Simulation summary

[DFT-HSE06] Mg3BN3 in P63/mmc, -3% biaxial strain in the (0001) plane, other dimensions held: computed band gap Eg = 2.90 eV
[GLLB-SC] 2H beta-GaSe, +1.5% strain along [1-100], no Poisson relaxation: computed band gap Eg = 1.60 eV [experimental value: unstrained GaSe (P63/mmc): band gap 1.98 eV (295 K, optical absorption)]
[DFT-r2SCAN] YAl2GaN4 in Pmm2: computed band gap Eg = 2.28 eV
[TPSS] YNiP in P63/mmc: computed band gap Eg = 0.00 eV
[DD-r2SCANH] IrSbS in Pca21: computed band gap Eg = 1.65 eV
[HSEsol+SOC] ZrTe2 in R-3m, -1.2% uniaxial strain parallel to [11-20]: computed band gap Eg = 0.00 eV
[HSE12] CaCu5-type SrPt5: computed band gap Eg = 0.00 eV
[DFT-PBEsol] Ta2NbWCu2 in Cmmm, on the lattice of Ta2NbWRu2: computed band gap Eg = 0.00 eV
[DFT-PBEsol] Ag2InAlSe4 in I-4: computed band gap Eg = 0.45 eV
[HISS+SOC] Au5AgAl in P4/mmm: computed band gap Eg = 0.00 eV
[r2SCAN+rVV10] TiAgZnGa in Pmmm: computed band gap Eg = 0.00 eV
[PBE0] MgZn2O3 in P3m1, under an applied pressure of 10 GPa: computed band gap Eg = 3.84 eV [experimental value: MgZn2O3 (alloy, P63mc): band gap 3.99 eV (film, optical transmission)]
[GW (G0W0 from HSE06)] CuBi2F8 in C2/m: computed band gap Eg = 6.50 eV
[HISS] Ta4Pd in Fmmm: computed band gap Eg = 0.00 eV
[DD-RSH-CAM] HfSi2GeO8 in Cmmm: computed band gap Eg = 6.63 eV
[HSEsol+SOC] Mg2BeSe3 in Cc, lattice parameters set to Mg2BeS3 values: computed band gap Eg = 3.25 eV